First-principles data

| Formula | Space group | Case | Theory | Result | measured |
|---|---|---|---|---|---|
| As1 Bi1 O6 Ru2 | R3 | at 6 GPa | rev-vdW-DF2 | theoretical E_gap 0.00 eV | - |
| SrTmCrO4 | P21/c | - | PBE+U | enthalpy of formation -3.22 eV per atom | - |
| B1 lithium chloride | - | +1.6% biaxial strain in the (110) plane | DFT-PBEsol | mean atomic volume 16.6 Å^3/atom | unstrained LiCl (Fm-3m): volume = 17.00 Å³/atom (diffraction) |
| ordered Hf₀.₇₅Zr₀.₂₅O₂ | Amm2 | - | SevenNet-0 (machine-learned potential) | ΔE relative to the I4̄2m configuration 0.582 meV/atom | - |
| Cr1 N2 Ta1 | P3m1 | spins alternating (0001) planes | DFT-PBEsol | mean atomic volume 11.4 Å^3/atom | - |
| Hg2 S2 Se1 Zn1 | P3m1 | on the lattice of Cd2ZnS2Se | DFT-PBE | mean NN distance 2.499 angstrom; average distance from the Hg site to its 4 nearest neighbors 2.590 angstrom | - |
| Cr1 N2 W1 | P6̄2m | - | revPBE | density of states within about 0.4 eV of the Fermi energy 0.505 states/eV per atom; spin polarization ratio near the Fermi energy 38.70 %; largest local spin magnetic moment μ_spin 1.461 μB | - |
| Cs4 S4 Se1 | P4̄3m | - | DFT-PBEsol | lowest optical phonon frequency at Γ (imaginary shown as negative) 27.29 cm-1; ⟨ε_∞⟩ 4.400; n_avg (long-wavelength limit, mean over directions) 2.098; n_e − n_o 0.000 | - |
| WZ indium arsenide | - | - | GFN1-xTB (tight binding) | Voigt–Reuss–Hill shear modulus 14.89 GPa; Young's modulus E in the Hill approximation 40.84 GPa; C11 73.66 GPa; C12 44.07 GPa; C13 37.70 GPa; C33 90.80 GPa | InAs (F-43m): shear modulus = 28 GPa, Young's modulus = 74 GPa |
| TiRu3O8 | C2/m | - | optB88-vdW | density of states within about 0.4 eV of the Fermi energy 0.715 states/eV per atom | - |
| chromium antimonide | P6₃/mmc | started as wurtzite | DFT-r2SCAN | net magnetic moment μ 1.55 μB per atom | - |
| Co1 Hf3 Pd2 Si3 | P2₁/m | - | DFT-PBE | enthalpy of formation -0.93 eV per atom | - |